[DFT (r2SCAN)] tetragonal ordered PbHf0.5Ti0.5O3 (space group I4mm, #107): lowest zone-centre optic mode frequency (negative when imaginary) = -27.31 cm^-1, ⟨ε∞⟩ = 6.051, long-wavelength index of refraction (isotropic average) = 2.460, optical anisotropy Δn (ne − no) = -0.051
[PET-OMat-S (machine-learned potential)] tetragonal ordered PbSnTe0.5S0.5Se (space group P4/mmm, #123), under biaxial strain of -0.75% in the (100) plane: strain energy per atom = 0.790 meV per atom, average in-plane stress (tensile positive) = -0.590 GPa
[DFT (PBE)] ZrTiPb2 (space group Pmma) (remark: doubtful): volume per atom = 23 Å^3/atom
[r²SCAN+D3(BJ)-ATM] trigonal Ag2AuBr3 (space group P-3m1, #164): calculated band gap = 0.4 eV
[DFT (PBEsol)] GeSnS4 (space group I-4): lowest zone-centre optic mode frequency (negative when imaginary) = 76.73 cm^-1, ⟨ε∞⟩ = 6.007, long-wavelength index of refraction (isotropic average) = 2.451, optical anisotropy Δn (ne − no) = 0.077
[DFT (PBE)] tetragonal PPbSY (space group P4/mmm, #123), under biaxial strain of -4.5% in the (001) plane: cell length a = 3.923 Å, c = 5.916 Å, ρ_calc = 6.551 g/cm³, mean NN distance = 2.774 Å, distance from yttrium to the closest atom in its first coordination shell = 2.774 Å, d_max from Y to its first coordination shell = 2.958 Å
[PBE0@PBE] orthorhombic sodium niobate (space group Pna2_1, #33): calculated band gap = 5.4 eV; vs lab value: NaNbO3 (perovskite, Pbcm): band gap = 3.3 eV
[MACE-MPA-0 (machine-learned potential)] tetragonal Al2NiRu (space group P4/mmm, #123): E_f = -0.7 eV/atom
[SCAN] cubic MoRuV2 (space group Fm-3m, #225): volume per atom = 14 Å^3/atom
[DFT (PBE)] B2 TiCu (space group Pm-3m) (remark: doubtful): DOS near EF (about ±0.2 eV) = 0.772 states/eV per atom, near-EF spin polarization = -6.46 %
[DFT (PBE)] Ga2AlNAs2 (space group I-4m2): volume per atom = 19 Å^3/atom
[DFT (r2SCAN)] rhombohedral Al4C5Zr2 (space group R-3m, #166), under biaxial strain of -0.75% in the (0001) plane: DOS near EF (about ±0.4 eV) = 0.153 states/eV per atom, strain energy per atom = 2.043 meV per atom, average in-plane stress (tensile positive) = -3.725 GPa
[PBE+U] rhombohedral Cu5F8Fe (space group R-3m, #166): net magnetization = 0.0 Bohr magnetons per atom
[PBE+U] Ba3Ni2WO9 (space group P63/mmc): net magnetization = 0.1 Bohr magnetons per atom
[DFT (PBEsol)] orthorhombic N2OTi2 (space group Cmc2_1, #36): calculated minimum direct band gap = 2.185 eV
[DFT (PBEsol)] defect pyrochlore CsO6W2, under biaxial strain of -1% in the (001) plane: volume per atom = 15 Å^3/atom
[DFT (PBE)] triclinic Hf2O12Si3Zr (space group P1, #1): calculated minimum direct band gap = 4.832 eV
[DFT (PBEsol)] tetragonal BiBrO4SbY (space group I4/mmm, #139), under biaxial strain of +0.75% in the (001) plane: cell length a = 5.441 Å, c = 17.84 Å, ρ_calc = 7.087 g/cm³, mean NN distance = 2.327 Å, distance from yttrium to the closest atom in its first coordination shell = 2.362 Å, d_max from Y to its first coordination shell = 2.362 Å
[BLYP] wurtzite AlP (space group P63mc): calculated minimum direct band gap = 2.365 eV; vs lab value: AlP (F-43m): smallest direct gap = 3.62 eV (experimental value from Madelung's handbook)
[PET-OMAD-S (machine-learned potential)] galena (lead sulfide) (space group Fm-3m, #225), 6 GPa (remark: without LO-TO splitting): highest optical phonon frequency at Γ = 127 cm^-1; vs lab value: PbS (Fm-3m) at ambient pressure: highest zone-centre phonon = 65.04 cm⁻¹ (300 K, zone-centre TO phonon)
[DFT (PBEsol)] In6P4SbAs (space group Cm): lowest zone-centre optic mode frequency (negative when imaginary) = 44.19 cm^-1
[GW (G0W0@PBE)] rhombohedral GaN2Y (space group R-3m, #166): calculated minimum direct band gap = 2.766 eV
[DFT (PBEsol)] monoclinic ordered Sn1.5Ge0.5SiN4 (space group Pm, #6): calculated band gap = 1.1 eV
[DFT (r2SCAN)] orthorhombic CGe7Si8 (space group Amm2, #38): cell length a = 3.821 Å, b lattice parameter = 15.24 Å, c = 10.79 Å, ρ_calc = 3.939 g/cm³, mean NN distance = 2.270 Å, distance from silicon to the closest atom in its first coordination shell = 1.944 Å